Computed values

Q: What does r2SCAN+U give for Rb2NaMnCl6 (P21/c)?
A: The ΔE_f is -1.85 eV atom⁻¹.

Q: What does vdW-DF3-opt2 give for rhombohedral Au₆Ho (R3̄)?
A: The ΔE_f is -0.44 eV atom⁻¹.

Task: estimate the r2SCAN+rVV10 result for tetragonal RhCuTe (P4/nmm).
Answer: ΔE_f -0.02 eV atom⁻¹

Experimentally, Fe5Y3O12 (cubic garnet, Ia-3d) has a formation enthalpy of -4980 kJ/mol, or -2.58 eV/atom (powder, 298 K, oxide melt drop solution calorimetry).
Task: estimate the r2SCAN+U result for monoclinic Fe₅Y₃O₁₂ (C2).
Answer: ΔE_f -2.38 eV atom⁻¹

Task: estimate the r²SCAN result for orthorhombic RuV₃P₄ (Pmna).
Answer: ΔE_f -0.80 eV atom⁻¹

Task: estimate the GGA-PBE result for rhombohedral Nb₆LaSe₈ (R3̄).
Answer: ΔE_f -0.91 eV atom⁻¹

Task: estimate the r2SCAN+rVV10 result for BaAlSiH (P3m1).
Answer: ΔE_f -0.56 eV atom⁻¹

Q: What does r²SCAN give for triclinic Ti₄Si₂O₁₁ (P1̄)?
A: The ΔE_f is -3.14 eV atom⁻¹.

Task: estimate the r²SCAN result for trigonal OsReY (P3m1).
Answer: ΔE_f -0.28 eV atom⁻¹

Task: estimate the r2SCAN+rVV10 result for orthorhombic FeCdTe₂ (Pmc2₁).
Answer: ΔE_f -0.19 eV atom⁻¹

Q: What does rev-vdW-DF2 give for monoclinic Si₃I₆Cl₂ (C2)?
A: The ΔE_f is -0.36 eV atom⁻¹.

Q: What does r²SCAN give for Cs2Pd3Bi7 (P6mm)?
A: The ΔE_f is -0.32 eV atom⁻¹.

Task: estimate the r²SCAN result for hexagonal CuScGe (P6̄m2).
Answer: ΔE_f -0.65 eV atom⁻¹

Q: What does r²SCAN give for orthorhombic AlLiSe₂ (Cmmm)?
A: The ΔE_f is -1.23 eV atom⁻¹.

Task: estimate the r²SCAN result for tetragonal CuMn₂LiAs₂ (P4₂22).
Answer: ΔE_f -0.43 eV atom⁻¹

Q: What does r²SCAN give for monoclinic Mn₂Li₃CAs₂ (C2/m)?
A: The ΔE_f is -0.55 eV atom⁻¹.

Task: estimate the GGA-PBE result for orthorhombic GdOI (Pmmn).
Answer: ΔE_f -2.62 eV atom⁻¹

Task: estimate the r2SCAN+U result for monoclinic MnBeSiO₄ (Cc).
Answer: ΔE_f -2.79 eV atom⁻¹

Task: estimate the GGA-PBEsol result for rhombohedral CuNa₄F₅ (R3̄m).
Answer: ΔE_f -2.37 eV atom⁻¹

Q: What does r2SCAN+U give for tetragonal TiNi₅O₂F₁₀ (P4̄2₁m)?
A: The ΔE_f is -2.41 eV atom⁻¹.

Q: What does r2SCAN+rVV10 give for orthorhombic Sr(OH)F·2H₂O (Cmc2₁)?
A: The ΔE_f is -1.76 eV atom⁻¹.

Q: What does GGA-PBE give for V6Pd (Cmmm)?
A: The ΔE_f is 0.06 eV atom⁻¹.

Q: What does r2SCAN+rVV10 give for monoclinic Cu₃KTe₂ (C2/m)?
A: The ΔE_f is -0.38 eV atom⁻¹.

Task: estimate the r²SCAN result for orthorhombic Be₂CoHf₆ (Immm).
Answer: ΔE_f 0.15 eV atom⁻¹

Task: estimate the r²SCAN result for triclinic Pt₃Y₂Si (P1̄).
Answer: ΔE_f -1.27 eV atom⁻¹

Q: What does r²SCAN give for hexagonal CuThGe (P6₃/mmc)?
A: The ΔE_f is -0.68 eV atom⁻¹.

Q: What does r²SCAN give for orthorhombic CoScH₄ (Cmcm) (spin-paired calculation)?
A: The ΔE_f is -0.39 eV atom⁻¹.

Task: estimate the r²SCAN result for defect pyrochlore CrNiRbF₆ (Imma).
Answer: ΔE_f -2.86 eV atom⁻¹

Q: What does r²SCAN give for triclinic Fe₄Na₆O₉ (P1̄)?
A: The ΔE_f is -1.72 eV atom⁻¹.

Q: What does r2SCAN+U give for Li2Ni3Al2O8 (P1)?
A: The ΔE_f is -2.09 eV atom⁻¹.

Q: What does GGA-PBEsol give for trigonal BiAgTe₂ (P3m1)?
A: The ΔE_f is -0.13 eV atom⁻¹.

Task: estimate the r2SCAN+rVV10 result for rhombohedral Bi₃LuO₆ (R3).
Answer: ΔE_f -1.92 eV atom⁻¹